Simulation summary

Task: estimate the LDA result for BiSbSe3 in Pnma.
Answer: formation energy per atom -0.25 eV per atom

Q: What does GFN1-xTB (tight binding) give for Ti2CN in R-3m (-1% biaxial strain parallel to (0001))?
A: The strain energy is 2.512 meV atom⁻¹ and the ⟨σ_∥⟩ (tension positive) is -4.680 GPa.

Task: estimate the MACE-MPA-0 (machine-learned potential) result for the Sc-Au-Al compound ScAuAl in F-43m.
Answer: longitudinal sound speed in the polycrystalline material 3.709 km s⁻¹, shear sound speed (polycrystalline) 1.736 km s⁻¹ and θ_D from elastic constants 210.2 K

Q: What does LDA give for strontium disilicide (SrSi2) in R-3m?
A: The DOS within ~0.2 eV of E_F is 0.189 states/eV per atom, the VRH shear modulus G is 40.80 GPa, the VRH-averaged elastic modulus E is 100.8 GPa, the elastic stiffness constant C11 is 128.6 GPa, the elastic stiffness constant C12 is 47.68 GPa and the elastic stiffness constant C13 is 31.83 GPa.

Task: estimate the PBEsol result for the barium lanthanum tantalum oxide Ba2LaTaO6 in R-3 (+1% biaxial strain parallel to (0001)).
Answer: computed bandgap energy 3.52 eV

Task: estimate the PET-MAD-S 1.6 (machine-learned potential) result for potassium telluride (K2Te) in Fm-3m.
Answer: atomic volume 45.2 Å³/atom
When K2Te (Fm-3m) is measured, the volume is 45.15 Å³/atom (diffraction).

Task: estimate the PBEsol result for K2TaSbO6 in Fm-3m (remark: without LO-TO splitting).
Answer: highest-frequency Γ mode without LO–TO splitting 876 1/cm

Task: estimate the PBE+D3(BJ) result for Mo4SSe6Te in Pm (+4.5% uniaxial strain along [010]).
Answer: computed minimum direct energy gap 1.106 eV

Q: What does PBEsol give for β-gallium(III) nitride (remark: without LO-TO splitting)?
A: The highest-frequency Γ mode without LO–TO splitting is 533 1/cm.
As measured, it has a highest zone-centre phonon of 552 cm⁻¹.

Q: What does PBEsol give for the yttrium gallium nitride YGaN2 in P4/mmm?
A: The D_calc is 6.236 g/cc, the average nearest-neighbor distance ⟨d_NN⟩ is 2.305 Å, the cell length a is 3.284 Å, the c lattice constant is 4.609 Å and the mean Ga-site bond distance (CN = 6) is 2.316 Å.

Q: What does LDA give for H4NF in P6_3mc (+0.5% biaxial strain parallel to (0001)) (remark: without LO-TO splitting)?
A: The highest-frequency Γ mode without LO–TO splitting is 3052 1/cm.
As measured, unstrained H4NF (P63mc) has a highest zone-centre phonon of 2876 cm⁻¹ (powder, Raman spectroscopy).

Task: estimate the PBEsol result for the niobium zirconium titanium oxide NbZr2TiO8 in C222.
Answer: D_calc 4.735 g/cc, average nearest-neighbor distance ⟨d_NN⟩ 2.010 Å, cell length a 5.570 Å, lattice parameter b 10.20 Å, c lattice constant 5.570 Å and mean Nb-site bond distance (CN = 6) 2.012 Å

Q: What does PBE+SOC give for the barium strontium tin silicide Ba2Sr2Sn3Si5 in Cm (-3% biaxial strain parallel to (001))?
A: The DOS within ~0.4 eV of E_F is 0.231 states/eV per atom.

Task: estimate the PBEsol result for the hafnium zirconium nitride HfZrN2 in P-6m2 (-0.75% [1-100] uniaxial strain) (remark: doubtful).
Answer: average v_F 4.825 10⁵ m/s

Q: What does LDA give for the tungsten molybdenum selenide WMoSe4 in P-6m2 (+3.6% biaxial strain parallel to (0001))?
A: The atomic volume is 20.5 Å³/atom.

Task: estimate the PBE result for the titanium tin oxide TiSn3O8 in Fmm2 (pressurized to 3 GPa).
Answer: computed minimum direct energy gap 2.584 eV